First-principles data

We ran DFT (PBE) on a neutral Ti-on-Mn antisite in MgMnTi2O6 (space group R3) (40-atom cell, from the pure elements) and found that its formation enthalpy is -1.89 eV.

We ran rSCAN on NbTiO4 (space group Cm) (remark: doubtful: it includes the strain energy of another functional's geometry) and found that its ΔHf is -2.95 eV/atom.

When the (11-20) surface of CuGaOS (space group P3m1) (5.2 Å film) is calculated with revPBE (remark: doubtful: it includes the strain energy of another functional's geometry), the E_surf is -0.01 J/m2.

When magnesium metagermanate (MgGeO3) (space group Cm) is calculated with rigid-ion Morse (force field), the bulk modulus B0 is 138 GPa. Measurements on MgGeO3 (ilmenite, R-3) find a bulk modulus of 187 GPa (cubic-anvil XRD).

We ran DFT-LDA on LuTiB4 (space group Immm) and found that its density of electronic states g(E) within roughly 0.4 eV on either side of the Fermi level is 0.230 states/eV per atom.

We ran DFT-LDA on the (100) face of sodium iron arsenide (NaFeAs) (space group P4/nmm) (9.7-Å-thick slab) (remark: doubtful) and found that its E_vac − EF is 3.45 eV. Experimentally, NaFeAs (P4/nmm) has a work function of 2.45 eV (on the (001) face, by laser photoemission, on a cleaved crystal).

We ran PET-MAD-S 1.6 (machine-learned potential) on Al2BAs3 (space group P3m1) and found that its ΔHf is -0.24 eV/atom.

When the (11-20) surface of Sc3AlN4 (space group R-3m) (7.8 Å film) is calculated with HSE06 hybrid DFT, the E_vac − E_VBM is 3.86 eV.